Computed values

compound & space group & theory & result & experimental value \\
\hline
Y4CAs & C2/c & r²SCAN+rVV10 & average Bader charge of Y 1.13 e; average Bader charge of C -2.44 e; average Bader charge of As -2.08 e & - \\
hexagonal close-packed zinc metal & - & DFT (r2SCAN) & EFG tensor eigenvalue Vzz for Zn 4.07 ×10²¹ V/m²; electric field gradient asymmetry η at the zinc nucleus 0.00; magnitude of CQ(Zn) 12.0 MHz; highest zero-field quadrupole resonance frequency of the Zn nuclei 3.60 MHz & quadrupole coupling = 12.34 MHz (for Zn, for ⁶⁷Zn, at 4.2 K, by Mössbauer spectroscopy, on a polycrystal) \\
LaMgPd2Zn2 & P-3m1 & DFT (r2SCAN) & formation enthalpy -0.6 eV/atom & - \\
BiCrSe2 & P21/m & r²SCAN+rVV10 & mean atomic volume 24 Å^3/atom & - \\